DFT results

| Compound | Space group | System | Functional | Remark | Result | measured |
|---|---|---|---|---|---|---|
| NaTb(SO4)2·H2O | P3121 | - | r²SCAN | - | mean electronic permittivity 2.56 | - |
| MgZn2Te3 | Cc | - | r2SCAN+rVV10 | - | vibrational free energy (50 K) 25 meV/atom; vibrational free energy (100 K) 19 meV/atom; vibrational free energy (200 K) -6 meV/atom; vibrational free energy (298 K) -42 meV/atom; vibrational free energy (600 K) -197 meV/atom; vibrational free energy (1000 K) -461 meV/atom | - |
| rock-salt LiBr | Fm-3m | - | r²SCAN | without LO-TO splitting | top optical phonon 158 cm-1 | LiBr (Fm-3m): highest zone-centre phonon 170 cm⁻¹ (film, far-infrared transmission) |
| SrAg2SnSe4 | I222 | - | r2SCAN with spin–orbit coupling | The undoped crystal's own electrons and holes change the coefficient by 10 μV/K or more up to 10¹⁸ per cm³ at 300 K, up to 10¹⁹ at 600 K and up to 10¹⁹ at 900 K, and the second set's often at heavier doping and lower temperature too. Those values hang on the gap, and on giving electrons and holes the same relaxation time. r2SCAN usually makes a gap too narrow. HSE06 gives these bands a gap of 0.62 eV | undoped Seebeck coefficient (a, 300 K) -108 μV/K; undoped Seebeck coefficient (a, 600 K) -70 μV/K; undoped Seebeck coefficient (a, 900 K) -39 μV/K; undoped Seebeck coefficient (b, 300 K) 78 μV/K; undoped Seebeck coefficient (b, 600 K) 78 μV/K; undoped Seebeck coefficient (b, 900 K) 101 μV/K | - |
| Mg2InPN4 | Pmn21 | - | r²SCAN | - | nearest neighbours (P–N) 1.65 Å; nearest neighbours (Mg–N) 2.04 Å; nearest neighbours (In–N) 2.13 Å | - |
| Ba4PtTi2O10 | Cmce | - | r²SCAN | - | rms displacement at 298 K (Ba, a) 0.083 Å; rms displacement at 298 K (Ba, b) 0.080 Å; rms displacement at 298 K (Ba, c) 0.103 Å; rms displacement at 298 K (Pt, a) 0.061 Å; rms displacement at 298 K (Pt, b) 0.068 Å; rms displacement at 298 K (Pt, c) 0.060 Å | - |
| PrTaO4 (praseodymium orthotantalate) | P21/c | - | r²SCAN | without LO-TO splitting | top optical phonon 861 cm-1 | - |
| LaMg2TaN4 | Pmn21 | - | r²SCAN | - | largest Pockels coefficient 3.39 pm/V; largest n3r 42.8 pm/V; largest n3r over the permittivity along the field 2.98 pm/V | - |
| Ba2V3O9 | P21 | - | PBEsol+U | - | static permittivity 14.1 | - |
| Hf2GaSb3 | P-4m2 | - | PBEsol with spin–orbit coupling | - | phonon energy below which half of the resistivity at 77 K lies 13 meV | - |
| La6TaO12 | R-3 | - | r²SCAN | - | mean phonon frequency 260 cm-1; Debye temperature of the mean phonon frequency 499 K; widest phonon gap 157 cm-1; zero point energy 48.3 meV/atom; isochoric specific heat at 298 K 0.337 J/(g K) | - |
| Ba3Tm4O9 | R32 | - | r²SCAN | - | spontaneous polarisation 0.0 μC/cm² | - |
| CuScZrSe4 | Imma | - | r²SCAN | - | mean phonon frequency (Cu) 121 cm-1; mean phonon frequency (Sc) 200 cm-1; mean phonon frequency (Zr) 143 cm-1; mean phonon frequency (Se) 148 cm-1 | - |
| BaGaAlSe4 | P4/nbm | at 300 K | r2SCAN+rVV10 | - | frequency below which heat is carried (50%) 41 cm-1; frequency below which heat is carried (90%) 130 cm-1 | - |
| Sr2ZnAs2 | Cmc21 | - | r2SCAN and r2SCAN+rVV10 | signs depend on the cell's orientation | electrons' part of the Pockels coefficient (r42) -0.50 pm/V; electrons' part of the Pockels coefficient (r13) 0.40 pm/V; electrons' part of the Pockels coefficient (r51) 0.40 pm/V; electrons' part of the Pockels coefficient (r33) 1.78 pm/V; electrons' part of the Pockels coefficient (r23) -0.52 pm/V | - |
| SrBiO3 | R-3 | - | r²SCAN | has imaginary modes | most imaginary phonon frequency -22 cm-1; highest phonon frequency 585 cm-1; highest longitudinal phonon frequency at gamma 557 cm-1 | - |
| Gd2Zr2O7 (gadolinium zirconate) | C2/m | - | r²SCAN | without LO-TO splitting | top optical phonon 816 cm-1 | - |
| AgSbSeS | R3m | - | r2SCAN+rVV10 | has imaginary modes | most imaginary phonon frequency -108 cm-1; highest phonon frequency 251 cm-1; highest longitudinal phonon frequency at gamma 250 cm-1 | - |
| Cd2TeS | I-42d | - | r2SCAN+rVV10 | - | mean on site force constant (Cd) 85 N/m; mean on site force constant (Te) 111 N/m; mean on site force constant (S) 120 N/m | - |
| MgIn2F4 | C2/c | - | r²SCAN | without LO-TO splitting | top optical phonon 444 cm-1 | - |
| double perovskite Sr2CoTeO6 | - | - | r2SCAN+U | - | highest phonon frequency 745 cm-1; mean phonon frequency 319 cm-1; Debye temperature of the mean phonon frequency 612 K; widest phonon gap 81 cm-1; zero point energy 59.3 meV/atom; isochoric specific heat at 298 K 0.435 J/(g K) | - |
| CaAl2Si2 | P-3m1 | - | r²SCAN | - | highest mode slope 6.4 cm-1/GPa; highest mode Gruneisen parameter 1.09; least Gruneisen parameter of modes from 50 cm-1 0.91; bulk modulus 66 GPa | - |
| CaCuF5 | C2/c | - | r²SCAN | - | net moment 0.00 μB/atom | - |
| Cr2VS4 | Cm | at 300 K | r²SCAN | - | lattice thermal conductivity (a) 9.8 W/(m K); lattice thermal conductivity (b) 13 W/(m K); lattice thermal conductivity (c) 10 W/(m K) | - |